As3Ga2In [P1], neutral native gallium interstitial, supercell size: 36 atoms, reference: pure elements
functional: r²SCAN
remark: doubtful
E_form: 2.87 eV

In2Ga2P3As [P1], neutral Ga vacancy (site 4 of 4), 32-atom cell, from the pure elements
functional: PET-OMat-S (machine-learned potential)
E_form: 3.51 eV

Ba4PI5 [C2/m]
functional: r²SCAN
remark: doubtful
electron effective mass m*: 0.55 m_0

Al7Ga2W2 [C2/m]
functional: rMS-RPBEl
electronic density of states near the Fermi level (within about 0.4 eV): 0.366 states/eV per atom

La2Sc2Bi2P [I4/mmm], neutral P-on-Bi antisite, 35-atom cell
functional: LDA
electronic density of states near the Fermi level (within about 0.4 eV): 0.851 states/eV per atom

Cu2ZnI4 [P-42m], Ga substituting for Zn, 1 in 4
functional: GGA-PBEsol
calculated largest eigenvalue gap in the neighborhood of the Fermi level: 1.142 eV
calculated electronic gap between occupied and empty levels: 0.000 eV
measured: Cu2ZnI4 (I-42m): band gap = 3.1 eV (film, optical absorption)

Ge3NiSr [I4mm]
functional: GGA-PBEsol
calculated E_gap: 0.00 eV

Ta3V5Mo4Os4 [P-43m]
functional: GGA-PBEsol
electronic density of states near the Fermi level (within about 0.4 eV): 0.520 states/eV per atom
excess enthalpy over a mechanical mixture of Fm-3m Ta2MoOs and Fm-3m V2MoOs: 41.99 meV per atom

Ca3SiSn2Sr3 [P-62c]
functional: GGA-PBEsol
excess enthalpy over a mechanical mixture of P-62m SrCaSn and P-62m SrCaSi: 6.011 meV per atom

NiGeO3 [R-3], (0001) surface, 13.6 Å film
functional: r²SCAN+rVV10
surface formation energy: 1.25 J m⁻²

Au3In2NiPd3 [Cm]
functional: r²SCAN
average distance d_avg from Pd to the 12 nearest atoms: 2.862 Å
average distance d_avg from Ni to the 12 nearest atoms: 2.832 Å

C2TaTi3 [P6_3/mmc], phosphorus dopant on a carbon site, 1 of 16 replaced
functional: r²SCAN
electronic density of states near the Fermi level (within about 0.4 eV): 0.592 states/eV per atom

Ir6MoTa5 [Pm]
functional: MACE-MPA-0 (machine-learned potential)
average volume per atom: 15.9 Å3/atom

Rb2TeO2F4 [I4/m], (101) surface, 20.4 Å film
functional: HSE
IP: 7.56 eV

Rh3ScY2 [P4/mmm], magnesium dopant on a scandium site, 1 of 4 replaced
functional: r²SCAN
electronic density of states near the Fermi level (within about 0.4 eV): 0.403 states/eV per atom

Bi5InMg6(0 1 0) [P-1], t_film = 13.1 Å
functional: r²SCAN
IP: 4.11 eV

Bi5Sb7 [Cm]
functional: r²SCAN+SOC
remark: doubtful: it includes the strain energy of another functional's geometry
formation enthalpy: 0.02 eV/atom

Cl6LiLuRb2 [Fm-3m], selenium dopant on a chlorine site, 16.7% Se doping
functional: GGA-PBEsol
total spin magnetic moment of the cell: 1 μ_B
maximum spin magnetic moment on a single atom: 0.565 μ_B

Rh2Sn3 [P6_3/mmc]
functional: r²SCAN+D3(BJ)-ATM
formation enthalpy: -0.43 eV/atom

Al5P2Sb3 [R3m], (11-20) surface, 6.2 Å film
functional: GGA-PBEsol
remark: doubtful: the gap is so narrow that the bands may be crossed or inverted
calculated minimum direct band gap: 0.050 eV

fluorite-type PtSn2 [Fm-3m], (311) surface, 9.7 Å film
functional: HSE
remark: doubtful: it includes the strain energy of another functional's geometry
surface formation energy: 0.78 J m⁻²

Be2Ge2P3Sb [C2]
functional: GGA-PBEsol
shear modulus (VRH average): 56.36 GPa
polycrystalline Young's modulus (Hill): 136.8 GPa
Poisson's ratio (Hill): 0.213
polycrystalline P-wave velocity: 6.114 km s⁻¹
S-wave velocity of the polycrystalline material: 3.691 km s⁻¹
elastic-constant Debye temperature T_D: 455.6 K

BiGePt2(1 0 0) [Pbcm], t_film = 7.8 Å
functional: r²SCAN+SOC
electron work function: 4.18 eV

Ir8Rh, (100) film, about 8 Å thick ({110} on the underlying cubic axes), with Au for the outermost Ir
functional: GGA-PBEsol
electron work function: 5.29 eV

AuCoF6 [P-1], 2D slab, 3 ML
functional: HSE12
CBM depth below vacuum: 7.71 eV

Ag2Au5Pd2(1 0 0) [C2/m], t_film = 8.5 Å
functional: SCAN+rVV10
electronic density of states near the Fermi level (within about 0.2 eV): 0.263 states/eV per atom

CoNi2Rb2S4 [Fmmm], neutral cobalt vacancy, supercell size: 36 atoms
functional: GGA-PBEsol
electronic density of states near the Fermi level (within about 0.4 eV): 0.415 states/eV per atom
spin polarization P close to the Fermi level: -49.88 %
total spin magnetic moment of the cell: 4.993 μ_B
maximum spin magnetic moment on a single atom: 1.049 μ_B

O3-sodium titanium disulfide(11-20) [R-3m], t_film = 6.9 Å
functional: BEEF-vdW
electronic density of states near the Fermi level (within about 0.2 eV): 0.619 states/eV per atom

GaSb [I-4m2], (100) surface, 10.9 Å film
functional: vdW-DF3-opt2
electronic density of states near the Fermi level (within about 0.2 eV): 0.374 states/eV per atom

CoFe2(1 1 0) [I4/mmm], t_film = 5.9 Å
functional: r²SCAN
average nearest-neighbor distance: 2.414 Å
slab thickness d between the centres of the outermost atoms: 4.017 Å
minimum interatomic distance: 2.389 Å

CoPtNiAl [R3m], (11-20) surface, 8.1 Å film
functional: r²SCAN
electronic density of states near the Fermi level (within about 0.2 eV): 0.726 states/eV per atom
spin polarization P close to the Fermi level: -54.87 %
maximum spin magnetic moment on a single atom: 1.851 μ_B

A15 IrNb3
functional: LDA (VWN)
electronic density of states near the Fermi level (within about 0.4 eV): 0.789 states/eV per atom